Calculated properties

intermetallic MgNi2Bi (P3) by r²SCAN+rVV10 → formation energy per atom -0.10 eV/atom
Ge3MoN4 (Pmc2_1) by r²SCAN → calculated bandgap energy 0.00 eV
GaSbS3 (Pnma) by optB86b-vdW → formation energy per atom -0.48 eV/atom
As (R-3m) by r²SCAN+rVV10 → magnetic moment 0.00 μB per atom
iron iridium oxide (Fe3IrO6) (Ia-3) by HSE06 → formation energy per atom -1.45 eV/atom
NiRuCl6 (R-3) by r²SCAN+U+rVV10 → formation energy per atom -0.75 eV/atom
magnesium nickel phosphide (Mg2NiP2) (P2_1/m) by r²SCAN+rVV10 → formation energy per atom -0.55 eV/atom
BiGeRuO7 (P1) by r²SCAN+rVV10 → theoretical density 6.35 g/cm³, E_hull (compound itself excluded from the hull) 21 meV/atom, cohesive energy 4.63 eV/atom
Cr2Mn3H5 (P4/m) by r²SCAN → magnetic moment 0.00 μB per atom
barium scandium indium selenide (Ba2ScInSe5) (Cmc2_1) by r²SCAN → magnetic moment 0.00 μB per atom
BiSiTe3 (R-3) by r²SCAN+rVV10 → calculated bandgap energy 1.02 eV; vs lab value: band gap = 0.25 eV (infrared absorption edge)
Ni2O5S (I4_1/amd) by r²SCAN+U → bulk modulus B_0 142 GPa
barium magnesium tin selenide (BaMgSn2Se6) (P1) by r²SCAN → volume per atom 31.0 A^3/atom
niobium triselenide (P2_1/m), (10-1)-oriented surface by r²SCAN+rVV10 → E_vac − E_F 4.75 eV
yttrium bismuth oxide (Y2BiO5) (P2_1/c), spin-unpolarized by r²SCAN+rVV10 → volume per atom 14.3 A^3/atom
nickel zirconium tungsten nitride (NiZrWN4) (P2/c) by r²SCAN → calculated bandgap energy 0.37 eV
divanadium phosphide (Pnnm) by r²SCAN → magnetic moment 0.00 μB per atom
cobalt palladium boride (Co2Pd6B) (P-3m1) by r²SCAN → volume per atom 13.8 A^3/atom
intermetallic Fe6Co2Al (P-3m1), j: 1.0, double counting: fixed, bands: r2scan, kelvin: 600 by r²SCAN+DMFT at 600 K with J = 1 eV and a fixed double counting, paramagnetic → charge gap of the paramagnetic DMFT solution 0.0 eV, largest long-lived local moment of the paramagnet along a single axis from dynamical mean-field theory 2.48 μ_B, maximum DMFT instantaneous local moment √⟨m_z²⟩ 2.73 μ_B
aluminum carbide (Al2C) (P2_1/c) by r²SCAN → volume per atom 12.9 A^3/atom
strontium tin selenide (Sr3SnSe4) (Pm-3m) by r²SCAN+rVV10 → formation energy per atom -1.89 eV/atom
cobalt rhodium oxide (CoRh3O6) (R3m) by r²SCAN → formation energy per atom -0.98 eV/atom
beryllium rhenium nitride (BeReN3) (C2/m) by r²SCAN → rigidity modulus 14 GPa, Young's modulus 39 GPa
orthorhombic monostrontium ruthenate, (001)-oriented surface by r²SCAN → E_vac − E_F 4.33 eV; vs lab value: SrRuO3 (perovskite, Pnma): work function = 5.2 eV